When Bi<sub>4</sub>NO<sub>4</sub>Br (space group C2/m, #12) is calculated with DFT (LDA), the volume is 18 Å^3/atom.

We ran DFT (LDA) on MoSTe (space group R3m) and found that its volume is 20 Å^3/atom.

We ran DFT-PBEsol on TcO<sub>2</sub> (technetium dioxide) (space group P4<sub>2</sub>/mnm, #136) and found that its volume is 10 Å^3/atom.

When PbCd2Te3 (space group P3m1) is calculated with PBE+D3, the volume is 38 Å^3/atom.

When Sn<sub>3</sub>AgAu<sub>7</sub>Ni<sub>5</sub> (space group Amm2, #38) is calculated with MACE-MPA-0 (machine-learned potential), the volume is 17 Å^3/atom.

We ran DFT-PBEsol on TiCoSi (space group P-62m) (-1% uniaxial strain along [1-100]) and found that its volume is 13 Å^3/atom.

When BeCd<sub>3</sub>S<sub>2</sub>Se<sub>2</sub> (space group P3m1, #156) is calculated with PBEsol+U, the volume is 24 Å^3/atom.

We ran PBEsol+D3(BJ) on InGa<sub>2</sub>As<sub>2</sub>Bi (space group P3m1, #156) and found that its volume is 27 Å^3/atom.

We ran GFN1-xTB (tight binding) on Al<sub>3</sub>Ga<sub>2</sub>P<sub>3</sub>As<sub>2</sub> (space group Imm2, #44) and found that its volume is 22 Å^3/atom.

When ZnHgTe<sub>2</sub> (space group P3m1, #156) is calculated with DFT-PBEsol, the volume is 31 Å^3/atom.

We ran DFT-PBEsol on WS<sub>3</sub> (tungsten trisulfide) (space group P6/mmm, #191) (at p = 2 GPa) and found that its volume is 27 Å^3/atom.

When Pb<sub>2</sub>MgTeO<sub>6</sub> (space group Fm-3m, #225) (under biaxial strain of +1% in the (001) plane) is calculated with CHGNet 0.3.0 (machine-learned potential), the volume is 13 Å^3/atom. Experimentally, unstrained Pb2MgTeO6 (Fm-3m) has a volume of 12.72 Å³/atom (diffraction).

When antiperovskite Sr3SnO (space group Pm-3m) is calculated with optB88-vdW, the volume is 27 Å^3/atom.

We ran PET-OMAD-S+D3(BJ) (machine-learned potential) on W4S5Se3 (space group Pm) (Pm order with 25% unlike pairs) and found that its volume is 17 Å^3/atom.

We ran PET-OMAD-S (machine-learned potential) on In2SbAs (space group P-4m2) (+2% biaxial strain in the (001) plane) and found that its volume is 32 Å^3/atom.

We ran DFT-PBEsol on CuCaOS (space group Pmmm, #47) (at p = 10 GPa) and found that its volume is 15 Å^3/atom.

We ran PET-OMat-S (machine-learned potential) on Mo<sub>2</sub>VGeSi<sub>5</sub> (space group I4mm, #107) and found that its volume is 14 Å^3/atom.

When Ca2HgSb (space group Fm-3m) (+1% biaxial strain in the (111) plane) is calculated with DFT-PBEsol, the volume is 27 Å^3/atom.

We ran DFT (LDA) on AlB<sub>3</sub>N<sub>4</sub> (space group Pmm2, #25) (at p = 4 GPa) and found that its volume is 9 Å^3/atom.

When GeSi<sub>3</sub>O<sub>8</sub> (space group C2/m, #12) is calculated with DFT-PBEsol, the volume is 8 Å^3/atom.

When AlBN<sub>2</sub> (space group Pmm2, #25) (at p = 1 GPa) is calculated with PET-OMat-S+D3(BJ) (machine-learned potential), the volume is 11 Å^3/atom.

We ran PET-OMAD-S (machine-learned potential) on AlGa3N4 (space group Cm) and found that its volume is 11 Å^3/atom.

When 1T-hafnium disulfide is calculated with PBE+D3(BJ) (remark: doubtful), the volume is 22 Å^3/atom.

We ran Stillinger-Weber (force field) on Zn<sub>6</sub>Cd<sub>2</sub>SeS<sub>5</sub>Te<sub>2</sub> (space group Cmm2, #35) (under biaxial strain of +1% in the (001) plane) and found that its volume is 24 Å^3/atom.

When ReTaS<sub>2</sub>Se<sub>2</sub> (space group P-6m2, #187) is calculated with DFT (LDA), the volume is 19 Å^3/atom.

When ZnPtHf<sub>4</sub> (space group C2/m, #12) is calculated with DFT-r2SCAN, the volume is 19 Å^3/atom.

We ran DFT-PBEsol on Ni<sub>6</sub>Ge<sub>2</sub>P (space group P-62m, #189) and found that its volume is 11 Å^3/atom.

We ran MACE-MPA-0 (machine-learned potential) on CuInO (space group Cmme, #67) and found that its volume is 18 Å^3/atom.

When HfBaSiCl (space group R3m, #160) is calculated with DFT-PBE, the volume is 27 Å^3/atom.

We ran DFT-PBE on TaWC<sub>2</sub> (space group P4/mmm, #123) and found that its volume is 11 Å^3/atom.

When hexagonal lithium potassium sulfate is calculated with PBEsol+D3, the volume is 14 Å^3/atom. Measurements on KLiSO4 (P63) find a volume of 14.12 Å³/atom (diffraction).

When Al<sub>2</sub>FeLaO<sub>6</sub> (space group I-42m, #121) is calculated with DFT-PBEsol (remark: not the ground state), the volume is 10 Å^3/atom.